Simulation summary

(112) CsDyTe4 surface (P4/nbm)
functional: r2SCAN+rVV10
remark: may be polar
E_surf: 0.46 J/m²

NbOF3 (Imm2)
functional: r²SCAN
E_f: -3.19 eV/atom

LiGeSi3As4 (C2/m)
functional: r2SCAN+rVV10
net spin moment: 0.00 Bohr magnetons per atom

ErCo3B2 (P6/mmm)
functional: r²SCAN
E_f: -0.45 eV/atom

LaInN2 (Pna2_1)
functional: HSEsol
calculated E_g: 2.31 eV

Hf16AgC12S8 (R-3m)
functional: r²SCAN
net spin moment: 0.00 Bohr magnetons per atom

CaCu4Sn (F-43m), face: (1 0 0)
functional: GGA-PBEsol
surface energy weighted by Wulff facet area fractions: 1.33 J/m²
flatness of the crystal's equilibrium form: 1
elongation of the equilibrium crystal shape: 1
sphericity of the equilibrium crystal shape: 0.98
nanoparticle formation energy (size 5 nm): -0.068 eV/atom
{100} Wulff area fraction: 8 %

Lu7As3Se6 (P-31m)
functional: HSE06
calculated direct gap E_g^dir: 2.04 eV
calculated band gap including spin-orbit coupling: 0.66 eV

Ni3V2O8 (Cmce)
functional: HSE06
remark: the magnetic order is undecided
net spin moment: 0.15 Bohr magnetons per atom

Cr7C5 (C2/m)
functional: r²SCAN
modulus of rigidity: 148 GPa
Young's modulus (Y): 364 GPa

Ti3Ag4C2 (P-3m1)
functional: r²SCAN
net spin moment: 0.00 Bohr magnetons per atom

(001) Ru2ZrAl surface (P4/mmm)
functional: r²SCAN
work function φ: 3.68 eV

C49 TiGe2
functional: r²SCAN
density: 6.65 g/cc
energy above the convex hull of competing phases: 38 meV per atom
energy of cohesion: 4.54 eV/atom
DOS at E_F: 0.26 per eV per atom
experimental value: TiGe2 (TiSi2 type, Fddd): density 6.69 g/cm³ (X-ray)

Y5HfN6 (C2/m)
functional: r²SCAN
elongation of the equilibrium crystal shape: 1
flatness of the crystal's equilibrium form: 1
area fraction of the dominant facet family in the Wulff shape: 67 %
surface energy weighted by Wulff facet area fractions: 1.22 J/m²
nanoparticle formation energy (size 5 nm): -1.822 eV/atom
sphericity of the equilibrium crystal shape: 0.81

NbAsO4 (Pnma)
functional: r2SCAN+D4
E_f: -2.23 eV/atom

(30-2) AsSBr surface (P2_1/c)
functional: r2SCAN+rVV10
E_surf: 0.19 J/m²

Na3BO3 (P63/m)
functional: HSE06
E_f: -1.99 eV/atom

La2Pt (Pnma)
functional: r²SCAN
density: 7.62 g/cc
energy above the convex hull of competing phases: 83 meV per atom
energy of cohesion: 5.35 eV/atom
DOS at E_F: 1.04 per eV per atom

KLa4Zn2GeAsO5 (P2_1/m)
functional: r²SCAN
average volume per atom: 19.6 Å3/atom

GePH4Cl3 (R3m)
functional: r2SCAN+rVV10
density: 2.19 g/cc
energy above the convex hull of competing phases: 4 meV per atom
energy of cohesion: 2.85 eV/atom

KTeO3 (Fm-3m)
functional: r2SCAN+rVV10
density: 5.30 g/cc
energy above the convex hull of competing phases: 71 meV per atom
energy of cohesion: 3.81 eV/atom

Bi2CrV2WO14 (P-1)
functional: r2SCAN+rVV10
net spin moment: 0.00 Bohr magnetons per atom

Ti2SnN (P63/mmc), (10-12) surface
functional: r²SCAN
work function φ: 3.55 eV

(10-10) Pt3AgSn4 surface (P-3m1)
functional: r²SCAN
work function φ: 4.44 eV

Bi(TeO3)I (Pnma)
functional: HSE06
calculated E_g: 3.28 eV

LiTlZn2O4 (Pmn2_1)
functional: r2SCAN+rVV10
modulus of rigidity: 29 GPa
Young's modulus (Y): 80 GPa

BiInO3 (Pnma)
functional: r2SCAN+rVV10
density: 9.08 g/cc
energy above the convex hull of competing phases: 23 meV per atom
energy of cohesion: 4.35 eV/atom

LiCa3AlAs2S2 (P2_1/c)
functional: HSE06
calculated E_g: 2.01 eV

V (Im-3m), (310) surface
functional: r²SCAN
E_surf: 2.69 J/m²
experimental value: V (bcc, Im-3m): mean surface energy 2.5 J/m²

BaC2S2O6F6 (C2/c)
functional: r2SCAN+rVV10
average volume per atom: 13.6 Å3/atom
experimental value: volume 14.97 Å³/atom (diffraction)

LiGd2SiB3O10 (Pc)
functional: HSE06
calculated direct gap E_g^dir: 6.92 eV

Th2Ir2Pt4Ga (P-1)
functional: r²SCAN
average volume per atom: 18.7 Å3/atom